Simulation summary

| compound | symmetry | theory | remark | heat of formation [eV atom⁻¹] | expt. |
|---|---|---|---|---|---|
| Sn6Se2TeS3 | C2, #5 | r2SCAN+SOC | - | -0.4 | - |
| CaZrPt2 | P4/mmm, #123 | HSE06 | doubtful: it includes the strain energy of another functional's geometry | -1.1 | - |
| Zn2GaAl2 | P-3m1, #164 | SevenNet-l3i5 (machine-learned potential) | - | 0.1 | - |
| Sc6CuP2 | P-62m | r2SCAN | - | -0.8 | - |
| ordered ScSe0.5S0.5 | R-3m, #166 | HSE06 | doubtful: it includes the strain energy of another functional's geometry | -1.9 | - |
| vanadium ditelluride | P-3m1, #164 | RPA@PBEsol | doubtful: it includes the strain energy of another functional's geometry | -0.4 | - |
| KMg2Cd2P3 | R-3m, #166 | MACE-MPA-0 (machine-learned potential) | - | -0.4 | - |
| CeCuOS | P4/nmm, #129 | r2SCAN | - | -2.2 | - |
| SrSnF6 | Fm-3m | LDA | - | -3.3 | - |
| Ti4WIr3 | I4/mmm, #139 | PET-OMat-S (machine-learned potential) | - | -0.7 | - |
| LaYSeTe | R3m, #160 | vdW-DF3-opt2 | - | -1.7 | - |
| ordered W0.5Mo0.5Pt | P4/mmm, #123 | HSE06 | doubtful: it includes the strain energy of another functional's geometry | -0.2 | - |
| PdGeF6 | R-3m | r2SCAN | doubtful: it relaxed to a cell whose proportions differ from the given one's by over 8% | -1.5 | - |
| PbTi2O5 | C2, #5 | PBEsol | - | -2.7 | - |
| Li2Ba2ZrSe5 | C2/m, #12 | optB88-vdW | doubtful: it includes the strain energy of another functional's geometry | -1.7 | - |
| ordered KSe0.75S0.25 | P3m1, #156 | MACE-MPA-0 (machine-learned potential) | - | -0.9 | - |
| Ba4ClF7 | Pm, #6 | PBEsol | - | -3.7 | - |
| Mg2IrSi2 | P4/mbm | r2SCAN+SOC | - | -0.5 | - |
| Cu2ZnSiSe4 | Pmn21 | HSE06 | - | -0.6 | - |
| ZrV2S2Se4 | C2, #5 | rev-vdW-DF2 | doubtful: it includes the strain energy of another functional's geometry | -1.0 | - |
| ZrAg5O3 | P31m, #157 | vdW-DF2 | - | -1.0 | - |
| Co4HfTiSi4 | Cmmm, #65 | PBEsol | - | -0.8 | - |
| Ru5RhAl6 | P4/mmm, #123 | PET-OMat-S (machine-learned potential) | - | -0.7 | - |
| Ti2CN | P-3m1, #164 | SCAN+rVV10 | doubtful: it includes the strain energy of another functional's geometry | -1.6 | - |
| B7N5P2 | I-4m2, #119 | PBEsol | - | -0.7 | - |
| Ag3Co3Se5S | Cm, #8 | MACE-MPA-0+D3(BJ) (machine-learned potential) | - | -0.2 | - |
| Sc2InYN4 | R-3m, #166 | PET-OMat-S+D3(BJ) (machine-learned potential) | - | -1.5 | - |
| Cd3ZnS3Te | P3m1, #156 | SCAN+rVV10 | doubtful: it includes the strain energy of another functional's geometry | -0.7 | - |
| ThCr2Si2-type ScCo2Si2 | - | SCAN | - | -0.8 | - |
| Ag2CdSnS3Se | Cm, #8 | r2SCAN+D3(BJ) | doubtful: it includes the strain energy of another functional's geometry | -0.5 | - |
| LaSc2Zn | P4/mmm | AM05 | - | -0.1 | - |
| HfPd | P4/nmm, #129 | PET-OMat-S (machine-learned potential) | - | -0.6 | HfPd (Cmcm): formation enthalpy -134.8 kJ/mol (high-temperature mixing calorimetry at 1400 K) |